{"formula": "wulfenite (PbMoO4)", "sg": "I41/a", "xc": "PBE+U", "isotropic shear modulus [GPa]": 22.7, "isotropic Young's modulus [GPa]": 61.1, "Poisson's ratio of a randomly oriented polycrystal": 0.344, "elastic tensor component C11 [GPa]": 98.1, "elastic tensor component C12 [GPa]": 59.1, "elastic tensor component C13 [GPa]": 47.9, "observed": "shear modulus = 24.5 GPa (wulfenite, single crystal, 298 K, isotropic average), Young's modulus = 66 GPa, Poisson's ratio = 0.35, C11 = 109.2 GPa (single crystal), C12 = 68.3 GPa (single crystal), C13 = 50.7 GPa (experiment of Gabrielyan 1975)"}
{"formula": "Ba4Ru3O10", "sg": "Cmce", "xc": "HSEsol", "m_spin(Ru) [μ_B]": 1.18, "observed": "ordered moment = 1 μB (for Ru, neutron powder diffraction)"}
{"formula": "B27 FeB", "xc": "PBE+D3", "magnetization M [μ_B/atom]": 0.57, "observed": "saturation moment per atom = 0.56 μB (FeB type, bulk magnetic measurements)"}
{"formula": "Ca2AlNbO6", "sg": "P21/c", "xc": "BLYP", "remark": "of the electrons alone, at long wavelengths", "refractive index (RI)": 2.12, "optical birefringence": 0.0195}
{"formula": "green phase BaDy2CuO5", "xc": "BLYP", "remark": "4f moments left out", "m_spin(Cu) [μ_B]": 0.53}
{"formula": "α-SrAl2O4", "xc": "AM05", "volume [Å³ per atom]": 13.8, "observed": "volume = 13.71 Å³/atom (diffraction)"}
{"formula": "calcite CaCO3", "xc": "LDA", "cell length a [Å]": 4.947, "c-axis lattice parameter [Å]": 16.427, "observed": "a = 4.976, c = 16.992 Å (diffraction)"}
{"formula": "MoOCl2", "sg": "C2/m", "xc": "RPBE", "remark": "it relaxed far from the starting structure", "magnetization M [μ_B/atom]": 0.00}
{"formula": "Ag2CrO4", "sg": "Pnma", "xc": "PBE0", "formation energy [eV atom⁻¹]": -0.90, "observed": "formation enthalpy = -731.74 kJ/mol, or -1.0834 eV/atom (298 K)"}
{"formula": "orthorhombic BaH2", "xc": "PET-OMat (a learned potential that was trained on PBE), at its own relaxed structure and not DFT's", "formation energy [eV atom⁻¹]": -0.49, "observed": "formation enthalpy = -179 kJ/mol (298 K)"}
{"formula": "ZnSe", "xc": "PET-MAD, Reuss's bound at 300 K, on a structure that the potential relaxed and DFT didn't", "bulk modulus B [GPa]": 59, "observed": "bulk modulus = 62 GPa (zincblende, ultrasonic)"}
{"formula": "Pb", "sg": "Fm-3m", "xc": "r2SCAN+rVV10", "longitudinal sound speed c_l [km s⁻¹]": 2.37, "transverse sound velocity [km s⁻¹]": 1.02, "T_D [K]": 108, "observed": "longitudinal speed of sound = 1960 m/s, or 1.96 km/s (298 K, rolled), transverse speed of sound = 710 m/s (fcc, 293 K), Debye temperature = 90 K (calorimetric)"}
{"formula": "B20 CoSi", "xc": "RPBE", "magnetization M [μ_B/atom]": 0.00}
{"formula": "RuO2", "sg": "Pa-3", "xc": "SCAN", "bulk modulus B [GPa]": 275, "observed": "bulk modulus = 399 GPa (cubic Pa-3)"}
{"formula": "monazite CePO4", "xc": "rev-vdW-DF2", "magnetization M [μ_B/atom]": 0.17}
{"formula": "Cs2HfF6", "sg": "P-3m1", "xc": "HSEsol", "remark": "without LO-TO splitting", "ω_max(Γ) [cm^-1]": 592}
{"formula": "rocksalt SrSe", "sg": "Fm-3m", "xc": "r2SCANh", "remark": "without LO-TO splitting", "ω_max(Γ) [cm^-1]": 137, "observed": "zone-centre TO phonon = 141 cm⁻¹"}
{"formula": "NaCl-type SnTe", "xc": "PBE", "volume [Å³ per atom]": 32.9, "observed": "volume = 31.45 Å³/atom (diffraction)"}
{"formula": "Bi2Mo3O12", "sg": "P21/c", "xc": "r2SCAN+rVV10", "ε_s": 25.7, "observed": "static permittivity = 19 (ceramic, at microwave frequency)"}
{"formula": "Ba2In2Se5", "sg": "Pbca", "xc": "RPBE", "cell length a [Å]": 12.715, "unit-cell edge length b [Å]": 14.183, "c-axis lattice parameter [Å]": 13.679, "observed": "a = 12.225, b = 13.657, c = 13.182 Å (diffraction, on the paper's own axes)"}
{"formula": "Cs2Hg3S4", "sg": "Ibam", "case": "lattice parameters and atomic positions from r2SCAN+rVV10", "xc": "DD-r2SCANH with spin-orbit coupling", "calculated smallest direct gap [eV]": 3.51, "observed": "band gap = 2.8 eV"}
{"formula": "Nb5Ga3", "sg": "I4/mcm", "xc": "SCAN", "volume [Å³ per atom]": 16.7, "observed": "volume = 16.78 Å³/atom (diffraction)"}
{"formula": "CsCl-type RhGa", "xc": "r2SCAN-L", "cell length a [Å]": 3.025, "observed": "a = 3.003 Å (diffraction)"}
{"formula": "tetragonal KN3", "xc": "HSE06+D3", "cell length a [Å]": 6.056, "c-axis lattice parameter [Å]": 6.959, "observed": "a = 6.113, c = 7.094 Å (X-ray diffraction)"}